Compound	Symmetry	Case	lab value	Functional	Remark	Result
HfAl₇	No. 225	-	-	HSE06	without LO-TO splitting	highest zone-center phonon frequency 340 cm⁻¹
ZrPt₆Si₄	No. 187	at the lattice parameters of ZrNi₆Si₄	-	r2SCAN+rVV10	doubtful: the average over energy may be far from the value at the Fermi level itself, and can even change the other way	density of states within about 0.4 eV of the Fermi level 0.314 states/eV per atom
CuSiAsTe	No. 160	-	-	GGA-PBEsol	without LO-TO splitting	highest zone-center phonon frequency 355 cm⁻¹
CaAgSi₃	No. 107	-	-	r2SCAN+SOC	-	density of states within about 0.2 eV of the Fermi level 0.204 states/eV per atom
RbZnP	No. 194	-	-	LDA	-	elastic constant C13 13.34 GPa; elastic constant C33 63.61 GPa; elastic constant C44 19.35 GPa; Poisson's ratio (Hill average) 0.225; longitudinal speed of sound in a polycrystal 4.550 km/s; transverse speed of sound in a polycrystal 2.712 km/s
Sr₄OSe₃	No. 166	-	-	r2SCAN+D3(BJ)	-	lowest optical phonon at the zone centre (negative if imaginary) 59.65 cm⁻¹; long-wavelength refractive index (mean over directions) 2.153; birefringence (extraordinary less ordinary index) 0.004
Y₂Fe₄Si₃Ge	No. 38	(001) in-plane biaxial strain of +1.2%	-	MS1	-	density of states within about 0.2 eV of the Fermi level 0.727 states/eV per atom
silver telluride (Ag₂Te)	No. 63	-	-	evGW0@r2SCAN	-	calculated smallest direct gap 0.981 eV
Zr₄C₂SbS	No. 187	-	-	GGA-PBEsol	without LO-TO splitting	highest zone-center phonon frequency 571 cm⁻¹
ZrCuAg	No. 129	-	-	r2SCAN+SOC	-	calculated band gap 0.00 eV
InGaAlAs₃	No. 9	at the lattice parameters of InGaAlP₃	-	HSE06	-	calculated band gap 1.91 eV
Ti₂ZrVGe₂	No. 115	-	-	HSE12s+SOC	-	density of states within about 0.4 eV of the Fermi level 0.622 states/eV per atom; energy of mixing from TiVGe and TiZrGe in the P4/nmm structure 33.18 meV/atom
Ni3Sn	P63/mmc	+2.4% uniaxial strain along [1-100]	unstrained Ni3Sn (P63/mmc): band gap = 0 eV (metallic, no gap)	LDA	-	calculated band gap 0.00 eV
ordered Hg₀.₇₅Zn₀.₂₅Se	No. 160	-	-	LDA	doubtful: it includes the strain energy of another functional's geometry	formation energy -0.27 eV per atom
Hf₂Se₄IBr₃	No. 1	-	-	rVV10	-	volume 29.0 Å³ per atom
LiVCoAl	No. 216	(001) in-plane biaxial strain of -2.4%	-	WC	doubtful: the gap is so narrow that the bands may be crossed or inverted	calculated band gap 0.13 eV